With r2SCAN+rVV10, we obtain for MnPbMg2O6 [R3] a calculated largest spacing between adjacent energy levels near the Fermi level of 1.824 eV and a calculated highest occupied to lowest unoccupied eigenvalue gap of 1.824 eV.

Calculations on Al substituting for Ga in Ga4NPAs2 [I-42m] (1 in 16) with sX-LDA yield a calculated largest spacing between adjacent energy levels near the Fermi level of 0.678 eV and a calculated highest occupied to lowest unoccupied eigenvalue gap of 0.678 eV.

With HSE, we obtain for Be_Al in gahnite (Al2ZnO4) (substitution level 1/8) a calculated largest spacing between adjacent energy levels near the Fermi level of 5.427 eV, a calculated highest occupied to lowest unoccupied eigenvalue gap of 0.000 eV, a net spin magnetization integrated over the cell of 1 μB and a maximum site-projected spin moment of 0.175 μB.

Calculations on Al_B in Sr2BN2F [Pnma] (x_Al = 12.5%) with AM05 yield a calculated largest spacing between adjacent energy levels near the Fermi level of 2.034 eV and a calculated highest occupied to lowest unoccupied eigenvalue gap of 2.034 eV.

Measurements on TiBaO3 (tetragonal, P4mm) find a band gap of 3.3 eV. With MS1, we obtain for TiBaO3 [Amm2] a calculated largest spacing between adjacent energy levels near the Fermi level of 2.631 eV and a calculated highest occupied to lowest unoccupied eigenvalue gap of 2.631 eV.

With r²SCAN, we obtain for NbTaY6O14 [C2/m] a calculated largest spacing between adjacent energy levels near the Fermi level of 3.491 eV and a calculated highest occupied to lowest unoccupied eigenvalue gap of 3.491 eV.

Calculations on P_Te in Ag2TeI4 [I4/m] (substitution level 1/4) with r²SCAN yield a calculated largest spacing between adjacent energy levels near the Fermi level of 1.007 eV and a calculated highest occupied to lowest unoccupied eigenvalue gap of 1.007 eV.

Experiment gives undoped GaSe (R3m) a band gap of 2.1 eV (Photoluminescence). With HSE06+D3(BJ), we obtain for Na_Ga (site 1 of 2) in 3R-GaSe (substitution level 1/14) a calculated largest spacing between adjacent energy levels near the Fermi level of 1.016 eV and a calculated highest occupied to lowest unoccupied eigenvalue gap of 1.016 eV.

Calculations on orthorhombic BeSiN2 [Pna21] with vdW-DF2 yield a calculated largest spacing between adjacent energy levels near the Fermi level of 5.717 eV and a calculated highest occupied to lowest unoccupied eigenvalue gap of 5.717 eV.

With HSE, we obtain for Li_Zn (site 3 of 4) in ZnCdTe2 [Cm] (substitution level 1/12) a calculated largest spacing between adjacent energy levels near the Fermi level of 1.635 eV and a calculated highest occupied to lowest unoccupied eigenvalue gap of 0.000 eV.

Calculations on Cu_Li in W2YLiO8 [P2/c] (substitution level 1/4) with HSE yield a calculated largest spacing between adjacent energy levels near the Fermi level of 2.465 eV and a calculated highest occupied to lowest unoccupied eigenvalue gap of 2.465 eV.

Experimentally, Ga2ZnSe4 (I-42m) has a band gap of 2.32 eV (defective stannite, single crystal, 298 K, optical absorption). Calculations on defect stannite Ga2ZnSe4 [I-42m] with vdW-DF3-opt2 yield a calculated largest spacing between adjacent energy levels near the Fermi level of 0.979 eV and a calculated highest occupied to lowest unoccupied eigenvalue gap of 0.979 eV.

With r²SCAN, we obtain for I substituting for S (site 3 of 6) in Bi3InS6 [Cm] (1 in 18) a calculated largest spacing between adjacent energy levels near the Fermi level of 1.248 eV and a calculated highest occupied to lowest unoccupied eigenvalue gap of 0.000 eV.

Calculations on a sheet of Ga2SeS with GGA-PBEsol yield a calculated largest spacing between adjacent energy levels near the Fermi level of 2.293 eV and a calculated highest occupied to lowest unoccupied eigenvalue gap of 2.293 eV.

With HSE, we obtain for neutral O_i in WLiFrO4 [I-4] (supercell size: 28 atoms) a calculated largest spacing between adjacent energy levels near the Fermi level of 3.474 eV, a calculated highest occupied to lowest unoccupied eigenvalue gap of 2.569 eV, a net spin magnetization integrated over the cell of 2 μB and a maximum site-projected spin moment of 1.529 μB.

With HSE, we obtain for Au_Sn (next to 3 S and 3 Se) in Sn3Pb3S4Se2 [P-1] (substitution level 1/9) (remark: doubtful: the cells may differ in a second way, such as a distortion that only some of them made, so their differences needn't come from the stated change) a calculated largest spacing between adjacent energy levels near the Fermi level of 0.642 eV.

With GGA-PBEsol, we obtain for Ba substituting for K in RbK2Cl3 [Immm] (25% Ba) a calculated largest spacing between adjacent energy levels near the Fermi level of 4.719 eV and a calculated highest occupied to lowest unoccupied eigenvalue gap of 0.000 eV.

Calculations on P_S (site 5 of 6) in Zn7S6Te [P1] (substitution level 1/12) with HSE (remark: doubtful) yield a calculated largest spacing between adjacent energy levels near the Fermi level of 2.141 eV.

As measured, Pb0.5Sr0.5TiO3 (alloy) has an optical gap of 3.55 eV (film). Calculations on Ti2PbSrO6 [P-1] with GGA-PBEsol yield a calculated largest spacing between adjacent energy levels near the Fermi level of 2.583 eV and a calculated highest occupied to lowest unoccupied eigenvalue gap of 2.583 eV.

Calculations on chalcopyrite-type CuPN2 with HSE yield a calculated largest spacing between adjacent energy levels near the Fermi level of 3.290 eV and a calculated highest occupied to lowest unoccupied eigenvalue gap of 3.290 eV.

Calculations on Cd_Ga (site 4 of 4) in Al3Ga4InSb8 [R3m] (substitution level 1/16) with r2SCAN+rVV10 (remark: doubtful) yield a calculated largest spacing between adjacent energy levels near the Fermi level of 0.344 eV.

With r²SCAN, we obtain for Sn_Sb in AlInPSb [Cc] (substitution level 1/8) (remark: doubtful: the moment doesn't fit the electron count, so bands are partly filled on this k-mesh) a calculated largest spacing between adjacent energy levels near the Fermi level of 1.128 eV and a calculated highest occupied to lowest unoccupied eigenvalue gap of 0.000 eV.

With HSE, we obtain for VMgO2 [C2/m] a calculated largest spacing between adjacent energy levels near the Fermi level of 2.909 eV, a calculated highest occupied to lowest unoccupied eigenvalue gap of 2.909 eV and a maximum site-projected spin moment of 2.345 μB.

Calculations on Sn_Al in AlCuSSe [I212121] (substitution level 1/8) with DFT-LDA (remark: doubtful) yield a calculated largest spacing between adjacent energy levels near the Fermi level of 0.337 eV.